DFT results

We ran r2SCAN+rVV10 on trigonal InBN$_2$ in No. 164 and found that its V/N is 13.7 A^3/atom. We ran AM05 on LiMn2S4 in Fd-3m and found that its V/N is 16.4 A^3/atom. When Hf4Ga3Al in Pmmm is calculated with MACE-MPA-0 (machine-learned potential), the V/N is 18.4 A^3/atom. We ran CHGNet 0.3.0 (machine-learned potential) on orthorhombic Ga$_2$AlN$_3$ in No. 71 (+1% strain applied along the [001] axis) and found that its V/N is 9.5 A^3/atom. We ran GGA-PBEsol on La2CuVS6 in Fm-3m and found that its V/N is 19.3 A^3/atom. We ran GGA-PBEsol on hexagonal WN in No. 194 and found that its V/N is 10.0 A^3/atom. In the lab, WN (P-6m2) shows a volume of 10.23 Å³/atom (diffraction). We ran PET-OMat-S (machine-learned potential) on orthorhombic MnFeCo$_2$ in No. 35 and found that its V/N is 11.3 A^3/atom. When rhombohedral Li$_2$TaNbO$_6$ in No. 148 is calculated with SevenNet-l3i5 (machine-learned potential), the V/N is 11.0 A^3/atom. When cubic YP in No. 225 is calculated with GGA-PBEsol, the V/N is 22.0 A^3/atom. As measured, YP (Fm-3m) has a volume of 22.57 Å³/atom (diffraction). We ran GGA-PBE on orthorhombic TiVCSn in No. 25 (under 10 GPa pressure) and found that its V/N is 16.0 A^3/atom. We ran GGA-PBEsol on cubic GdB$_6$ in No. 221 and found that its V/N is 9.8 A^3/atom. Experimentally, GdB6 (Pm-3m) has a volume of 9.93 Å³/atom (diffraction). When CuAu-I-type Ga$_2$AsSb (biaxial ε$_∥$ = +3%, (001) plane) is calculated with GGA-PBEsol, the V/N is 26.5 A^3/atom. We ran PBE+D3 on hexagonal MgS in No. 186 (biaxial ε$_∥$ = -1.2%, (0001) plane) and found that its V/N is 22.7 A^3/atom. Experimentally, unstrained MgS (Fm-3m) has a volume of 17.61 Å³/atom (diffraction). We ran GGA-PBEsol on cubic LaZn in No. 221 and found that its V/N is 25.1 A^3/atom. Experiment gives it a volume of 26.37 Å³/atom (diffraction). We ran GGA-PBEsol on rhombohedral CrFeCo$_4$Ge$_2$ in No. 166 (biaxial ε$_∥$ = -2%, (0001) plane) and found that its V/N is 11.0 A^3/atom. We ran GGA-PBEsol on LiInTe2 in R3m and found that its V/N is 31.8 A^3/atom. We ran PET-OMAD-S (machine-learned potential) on In2ScAlO6 in P4/mmm and found that its V/N is 11.4 A^3/atom. We ran PET-OMat-S (machine-learned potential) on hexagonal NbMoNi$_6$ in No. 187 (under 2.5 GPa pressure) and found that its V/N is 11.9 A^3/atom. When trigonal Bi$_2$O$_3$ in No. 164 is calculated with SevenNet-0 (machine-learned potential), the V/N is 15.7 A^3/atom. Measurements on Bi2O3 (P-421c) find a volume of 16.88 Å³/atom (diffraction). We ran CHGNet 0.3.0 (machine-learned potential) on ReO3-type WO$_3$ (biaxial ε$_∥$ = -1%, (110) plane) and found that its V/N is 14.3 A^3/atom. As measured, unstrained WO3 (P21/c) has a volume of 13.24 Å³/atom (diffraction). We ran GGA-PBE on cubic PbSn in No. 216 and found that its V/N is 40.4 A^3/atom. When cuprite (Cu$_2$O) is calculated with revPBE, the V/N is 13.7 A^3/atom. In experiments on it, the volume is 12.97 Å³/atom (diffraction). When orthorhombic Ga$_2$AlP$_3$ in No. 44 is calculated with GGA-PBE, the V/N is 21.2 A^3/atom. We ran PBE+U on orthorhombic Cr$_2$Te$_2$O$_9$ in No. 43 and found that its V/N is 13.7 A^3/atom. We ran vdW-DF-C09 on Pt in Fm-3m and found that its V/N is 15.1 A^3/atom. When it is measured, the volume is 15.09 Å³/atom (diffraction). When hexagonal Ta$_3$Co$_3$Ge$_2$Si in No. 174 is calculated with GGA-PBEsol, the V/N is 13.5 A^3/atom. We ran PBE+D3(BJ) on tetragonal Al$_3$As$_2$Sb in No. 119 and found that its V/N is 24.8 A^3/atom. We ran SevenNet-l3i5 (machine-learned potential) on hexagonal CuCoP in No. 189 (remark: doubtful: it relaxed to a cell whose proportions differ from the given one's by over 8%) and found that its V/N is 11.6 A^3/atom. When cubic Al$_2$CaS$_4$ in No. 227 is calculated with PET-OMAD-S+D3(BJ) (machine-learned potential), the V/N is 20.1 A^3/atom. We ran GFN1-xTB (tight binding) on CaF2-type NiSi$_2$ (biaxial ε$_∥$ = +1%, (110) plane) and found that its V/N is 15.0 A^3/atom. In the lab, unstrained NiSi2 (Fm-3m) shows a volume of 13.17 Å³/atom (diffraction). We ran PET-OMAD-S (machine-learned potential) on rhombohedral AgNiBiBr in No. 160 (under 4.5 GPa pressure) and found that its V/N is 20.6 A^3/atom. We ran GGA-PBEsol on orthorhombic TaNb$_4$N$_5$ in No. 38 (biaxial ε$_∥$ = +2.25%, (001) plane) and found that its V/N is 11.0 A^3/atom.